Compound  Space group  Case  Functional  Remark  Result  lab value
Mg₂ZrCu₄Ge  P4/mmm, #123  -  SevenNet-0 (machine-learned potential)  without LO-TO splitting  highest Γ-point phonon frequency 293 1/cm  -
Sc2SbBi  P63/mmc  at 1.5 GPa  DFT-r2SCAN  -  calculated bandgap 0.00 eV  -
rutile-type ZrO₂  P4₂/mnm, #136  -  DFT-PBEsol  -  arithmetic mean of the Voigt and Reuss shear moduli 94.86 GPa; polycrystalline Young's modulus (Hill) 247.6 GPa; elastic stiffness constant C11 255.3 GPa; elastic stiffness constant C12 183.6 GPa; elastic stiffness constant C13 150.8 GPa; elastic stiffness constant C33 461.1 GPa  ZrO2 (monoclinic, P21/c): shear modulus 96.3 GPa (polycrystal, 298 K); ZrO2 (phase not stated): Young's modulus 190 GPa (298 K)
Mo₂WMn₆Pt₃  C2/m, #12  -  SOGGA11  -  mean density of states in a window of roughly ±0.4 eV centred on EF 0.992 states/eV per atom; spin polarization near EF -15.18 %; maximum atom-resolved spin moment 0.938 μ_B  -
CaYIr₄  F-43m, #216  -  PET-MAD-S 1.6 (machine-learned potential)  without LO-TO splitting  highest Γ-point phonon frequency 226 1/cm  -
ScAlN₂  P4/mmm, #123  pressurized to 6 GPa  DFT (LDA)  -  average volume per atom 9.4 A^3/atom  -
Cu  -  +1.5% equibiaxial strain in (110)  r²SCAN+D3(BJ)  -  average volume per atom 11.4 A^3/atom  unstrained Cu (Fm-3m): volume 11.81 Å³/atom (diffraction)
Be₃HgS₂Se₂  Fmm2, #42  -  optPBE-vdW  -  electron band mass 0.25 m₀  -
Zr₂PbGeS₆Se₂  Cm, #8  pressurized to 1.5 GPa  PET-OMat-S+D3(BJ) (machine-learned potential)  -  min. optical phonon freq. at Γ (imag. as negative) 37.63 1/cm  -
NaSnAs  P3m1, #156  -  DFT-PBEsol  -  hole eff. mass (directional harmonic avg.) 0.412 m₀; arithmetic mean of the Voigt and Reuss shear moduli 16.38 GPa; polycrystalline Young's modulus (Hill) 41.39 GPa; elastic stiffness constant C11 70.50 GPa; elastic stiffness constant C12 19.82 GPa  -
K₂RhO₂F  P-3m1, #164  -  PET-OMat-S (machine-learned potential)  -  average volume per atom 14.4 A^3/atom  -
CuAlS₂  P6₃/mmc, #194  -  GW (G0W0 from LDA)  -  calculated bandgap 2.41 eV  CuAlS2 (I-42d): band gap 3.45 eV
Ag₂Tl  Cm, #8  -  DFT-PBEsol  -  incompressibility 66 GPa  -
Sr₃Sc₂Cu₂O₅Se₂  I4/mmm, #139  -  DFT-PBEsol  -  Debye temperature (elastic) 342.1 K  -
In₄Al₃As₂Sb₅  R3m, #160  uniaxial [0001] strain of +3%  DFT-PBEsol  -  average volume per atom 30.8 A^3/atom  -
Li₂HgSe₂  I4/mmm, #139  -  DFT-r2SCAN  -  electron band mass 0.26 m₀  -
V₃Co₂Ir  C2/m, #12  -  DFT-r2SCAN  -  density 10.49 g/cm³; average distance from each atom to its closest neighbor 2.489 Å; lattice constant a 7.969 Å; unit-cell edge length b 3.719 Å; c 5.134 Å; ∠(a, c) of the conventional cell 105.5 degrees  -
Ga₅In₃Sb₈  P3m1, #156  -  DFT-PBEsol  -  incompressibility 47 GPa  -
TaSe₂  R-3m, #166  -  rVV10  -  average volume per atom 23.2 A^3/atom  TaSe2 (P63/mmc): volume 21.67 Å³/atom (diffraction)
La₃YAl₈  P3m1, #156  -  DFT-PBEsol  without LO-TO splitting  highest Γ-point phonon frequency 337 1/cm  -
Na3LiSr2O4  Cm  +1% biaxial strain in the (100) plane  DFT-r2SCAN  -  distance from oxygen to the furthest atom in its first coordination sphere 2.644 Å; εzz (z normal to the (100) plane) -0.978 %  -
Nb₃Pd₂  I4/mmm, #139  -  DFT-PBEsol  -  average volume per atom 16.1 A^3/atom  -
Ti₂SiN  R3m, #160  -  HISS  -  mean density of states in a window of roughly ±0.2 eV centred on EF 0.224 states/eV per atom; mean Fermi velocity ⟨vF⟩ 7.471 10⁵ m/s  -
Ca₂Mg₃Cu  R-3m, #166  -  DFT-HSE06  -  calculated bandgap 0.00 eV  -
SiO₂  Ibam, #72  uniaxial [100] strain of -3.6%  DFT-PBEsol  without LO-TO splitting  highest Γ-point phonon frequency 1203 1/cm  unstrained SiO2 (rutile (stishovite), P42/mnm): highest zone-centre phonon 967 cm⁻¹ (Raman scattering)
Mg₃Hf₂TiIr₃Al₃  Imm2, #44  +1.5% (001) biaxial strain, out-of-plane dimension fixed  DFT-r2SCAN  -  E_strained − E_unstrained 7.283 meV/atom; mean in-plane normal stress in the tension-positive convention 4.729 GPa  -
Cd₅S₂Se₂Te  Imm2, #44  -  DFT-PBEsol  -  incompressibility 53 GPa  -
HgCdSSe  R3m  -  DFT (LDA)  without LO-TO splitting  highest Γ-point phonon frequency 265 1/cm  -
KRbAuBr₃I  Pm, #6  -  SevenNet-l3i5 (machine-learned potential)  -  arithmetic mean of the Voigt and Reuss shear moduli 3.64 GPa; polycrystalline Young's modulus (Hill) 9.26 GPa; Poisson's ratio (Hill) 0.271; polycrystalline longitudinal elastic wave velocity vl 1.717 km/s; transverse wave speed cT in a polycrystalline solid 0.963 km/s; Debye temperature (elastic) 92.12 K  -
NaLiClI  Cc, #9  -  DFT-r2SCAN  -  highest Gamma-point phonon wavenumber of the calculated cell 365.9 1/cm; mixing energy relative to Li₂ClI and Na₂ClI in the I-42d structure -3.941 meV/atom  -
Zn₅Cu₄  I4/mmm, #139  pressurized to 16 GPa  DFT-HSE06  -  calculated bandgap 0.00 eV  -
Mg3CdO4  C2/m  -  DFT-PBEsol  -  formation energy -2.29 eV/atom  -